When a (110) film of intermetallic AuIn (about 8 Å thick, with Ag for the outermost Au) is calculated with PBEsol, the mean distance to the nearest neighbour is 2.922 Å, the height between the outermost atoms is 5.236 Å and the distance from a replaced site to the nearest atom of the rest of the film is 2.991 Å. When Hf2ZrC3 in P-3m1 is calculated with PBEsol, the volume is 12.4 Å³/atom. We ran PBE on ordered Sc0.5In0.5N in #156 and found that its volume is 15.1 Å³/atom. We ran vdW-DF-cx on ordered Na0.5Li0.5H in #123 and found that its energy of mixing from NaH and LiH in the Fm-3m structure is 61.79 meV/atom. We ran r2SCAN on a V_{P}× center (5-fold site) in β-WP2 (36-atom cell, W-rich) and found that its formation energy is 2.75 eV. When the (100) surface of beta-Ga2O3 in C2/m (12.1 Å film) is calculated with LDA, the ionization potential is 7.39 eV. When Sb substituting for Sn in PbSnSeTe in R3m (1 in 7) is calculated with r2SCAN (remark: doubtful: it includes the strain energy of another functional's geometry), the substitution energy is 1.00 eV. We ran vdW-DF-C09 on a sheet of ZrTiSe4 in P2/m (1 layer) and found that its density of states at the Fermi level is 0.151 states/eV per atom. We ran HSE06 on the indium aluminum phosphide InAl2P3 in #8 and found that its computed widest gap near the Fermi level is 2.651 eV and its computed gap between filled and empty levels is 2.651 eV. When CdBrI in #156 is calculated with PBEsol, the computed smallest direct gap is 2.066 eV. We ran BLYP on a (11-20) slab of aluminum gallium magnesium oxide AlGaMgO4 in #160 (6.3 Å film) and found that its ionization potential is 5.90 eV. We ran PBE on a (11-20) slab of indium aluminum nitride InAl2N3 in #156 (9.8 Å film) and found that its ionization potential is 5.21 eV. When a (100) film of GeTe (about 12 Å thick) is calculated with PBEsol, the computed smallest direct gap is 0.502 eV. When Bi substituting for Mo (next to 6 S) in MoSSe in P-6m2 (1 in 8) is calculated with LDA, the computed widest gap near the Fermi level is 0.238 eV and the computed gap between filled and empty levels is 0.000 eV. In experiments on MoSSe (P3m1), the optical gap is 1.68 eV (film, 1 layer, photoluminescence). When the cobalt ruthenium nickel silicide CoRu2Ni2Si10 in #44 is calculated with optB88-vdW, the density of states within about 0.4 eV of the Fermi level is 0.374 states/eV per atom. We ran RPBE on a (11-20)-oriented wurtzite Si0.5Ge0.5 surface (5.9 Å film, hydrogen-capped) and found that its ionization potential is 5.02 eV. When a sheet of titanium tin platinum selenide TiSnPtSe6 in #8 (1 layer) is calculated with PBE, the computed smallest direct gap is 0.540 eV. When Cs2CdClF3 in #71 is calculated with SevenNet-l3i5 (machine-learned potential), the highest zone-centre vibration of the computed cell is 289.6 cm⁻¹. When a sheet of Ta3Cl8 is calculated with PBEsol, the mean distance to the nearest neighbour is 2.456 Å, the height between the outermost atoms is 3.475 Å, the lattice constant a is 6.661 Å and the mean distance from Cl to its 2 nearest neighbours is 2.471 Å. When the (11-20) surface of In2AsSb in P3m1 (4.5 Å film) is calculated with HSE06, the computed smallest direct gap is 2.192 eV. Experimentally, InAs0.50Sb0.50 (alloy, zinc blende, F-43m) has a band gap of 0.11 eV (film, 5 K, magneto-infrared transmission). When the (100) surface of HfO2 in P42/nmc (7.1 Å film) is calculated with SevenNet-0 (machine-learned potential), the surface energy is 0.97 J/m2. We ran HSE06@PBE on a (001)-oriented rock-salt PbSe surface (9.2 Å film) and found that its electron affinity is 3.53 eV. When PbSe (Fm-3m) is measured, the electron affinity is 4.2 eV. When Ga3Al3AsP5 in #8 is calculated with PBEsol, the mean distance from As to its 4 nearest neighbours is 2.429 Å and the mean distance from P to its 4 nearest neighbours is 2.367 Å. When Y4O4TeSe in #65 is calculated with PBE (remark: doubtful: it includes the strain energy of another functional's geometry), the formation energy is -3.00 eV/atom.